| compound | symmetry | system | method | remark | result | expt. |
|---|---|---|---|---|---|---|
| FeCo2NiB4 | Amm2 | - | WC | - | electronic DOS in a window of about ±0.4 eV centered on the Fermi energy 0.490 states/eV per atom; spin polarisation in the vicinity of the Fermi level -4.87 %; highest spin moment of any atom 0.651 Bohr magnetons | - |
| scheelite-type VLuO4 | - | - | PET-MAD-S 1.6 (machine-learned potential) | - | V/N 11.3 Å3/atom | VLuO4 (I41/amd): volume = 12.80 Å³/atom (298 K, diffraction) |
| Sb2Se2Te | - | isolated sheet, biaxial strain ε∥ = +1.5% | revPBE | doubtful | E_vac − E_CBM 4.40 eV | - |
| ScAlO3 | C2/m | - | GGA-PBEsol | - | calculated Eg (direct) 3.996 eV | - |
| monoclinic ZrO2 | - | - | HSE06@PBE | - | calculated Eg (direct) 5.625 eV | smallest direct gap = 5.3 eV (monoclinic, electron energy loss spectroscopy) |
| Sn3HfO8 | Pmmm | neutral Sn vacancy (VSn) (site 1 of 3), 24-atom host supercell | GGA-PBE | - | net spin magnetization integrated over the cell 3.97 Bohr magnetons; highest spin moment of any atom 0.479 Bohr magnetons | - |
| ZnCdSSe(11-20) slab | R3m | slab thickness = 6.0 Å | GGA-PBE | - | E_vac − E_CBM 3.77 eV | - |
| Al2AgCo(110) slab | P4/mmm | slab thickness = 8.1 Å | r²SCAN | doubtful | surface formation energy 1.61 J m⁻² | - |
| WZrC2 | P-6m2 | - | GGA-PBEsol | - | V/N 11.2 Å3/atom | - |
| SnSi4GeC6 | Cm | - | SCAN | doubtful: it includes the strain energy of another functional's geometry | E_mix (ref. SnSi5C6 and SnGe5C6, both Cm) 10.91 meV/atom | - |
| Ga2AlSc2YN6 | Pmm2 | - | RPBE | doubtful: it includes the strain energy of another functional's geometry | E_mix (ref. YSc3Ga2N6 and YAl3Ga2N6, both Pmm2) 17.48 meV/atom | - |
| MgZnO2 | P4/mmm | Al substituting for Mg, 1 in 8 | r²SCAN | - | calculated width of the largest electronic gap close to EF 2.196 eV; calculated gap between the highest occupied and lowest unoccupied levels 0.000 eV | Mg0.5Zn0.5O (alloy): band gap = 4.5 eV (film) |